Bi2Te3, 2D sheet | HSE06@PBE | calculated band gap: 1.36 eV
zinc-blende SiGe | vdW-DF-cx | volume: 21.9 Å³ per atom
Cd2ZnTe3 in I-4m2, #119, -3% uniaxial strain along [001], other dimensions held | HSE06@PBE | calculated minimum vertical band gap: 1.733 eV
Ga3Al2As5 in I-4m2, #119 | PBE (remark: doubtful) | static ε_r: 15.1
cubic InN, -1.5% biaxial strain in the (001) plane | PBE | density: 6.714 g/cm3 | average nearest-neighbor distance: 2.180 Å | minimum distance from N to its nearest neighbors: 2.180 Å | maximum distance from N to its first-shell neighbors: 2.180 Å | out-of-plane strain ε_⊥ for the (001) orientation: 1.887 %; vs expt.: unstrained InN (cubic, F-43m): density = 6.97 g/cm³ (X-ray)
Y2Al5BN8 in P3m1, #156, at 3 GPa | PBE | volumetric strain: -1.818 %
Pb2TiRuO6 in P4/mmm, #123 | LDA | E_f: -1.95 eV atom⁻¹
MgCd2ZnS4 in P3m1 | PBEsol | E_f: -0.85 eV atom⁻¹
Cu2InGaO4 in P-3m1 | rSCAN | calculated band gap: 0.76 eV
SnGeSi2O8 in C2, #5, +1.6% uniaxial strain along [100], other dimensions held | r2SCAN+rVV10 | average electron effective mass: 0.55 m_0
HfZrTiS6, sheet | HSE03 | calculated band gap: 1.46 eV
HfWO4 in P4/mmm, #123, -1.5% uniaxial strain along [001] | SCAN | calculated band gap: 0.00 eV
Hf2TiO6 in I4/mmm, #139, at 4 GPa | r2SCAN (remark: doubtful) | average electron effective mass: 1.97 m_0
novgorodovaite (CaCH2O3Cl), +1% biaxial strain in the (001) plane | r2SCAN | volume: 11.9 Å³ per atom; vs expt.: unstrained CaCH2O3Cl (C2/m): volume = 11.88 Å³/atom (diffraction)
CaMn2Se3 in P-3m1, #164 | r2SCAN (remark: not the ground state) | volume: 22.1 Å³ per atom
HFeSe2 in Pnnm, #58 | LDA | volume: 13.3 Å³ per atom
Sm2TiAlO6 in P4/mmm, #123, at 3 GPa | MACE-MPA-0 (machine-learned potential) | volume: 11.1 Å³ per atom
Ga3AlN4 in P-43m, #215 | GFN1-xTB (tight binding) | volume: 12.8 Å³ per atom
Li2RhScO4 in P-3m1, #164, on the lattice of Li2RhAlO4 | GW (G₀W₀@PBE) | calculated band gap: 2.55 eV
In5GaN3As3 in Cm, #8 | PET-MAD-S 1.6 (machine-learned potential) | polycrystalline shear modulus in the Voigt-Reuss-Hill approximation: 38.81 GPa | Hill-averaged Young's modulus: 101.3 GPa
La2Ag4ZnPb in R-3m | PET-OMAD-S (machine-learned potential) | E_f: -0.23 eV atom⁻¹
In3GaTeSe3 in P3m1, #156, +2% uniaxial strain along [0001] | PBE+D3(BJ) | mean transverse strain ε_trans: -0.229 %
CuSn8Sb in C222, #21 | PBEsol | volume: 25.9 Å³ per atom
Ti4CN3 in C2/m, #12 | r2SCAN | a-axis length: 10.01 Å | cell parameter along the b axis: 3.012 Å | unit cell dimension c: 5.218 Å | density: 5.266 g/cm3 | average nearest-neighbor distance: 2.119 Å | β angle of the conventional unit cell: 100.0 degrees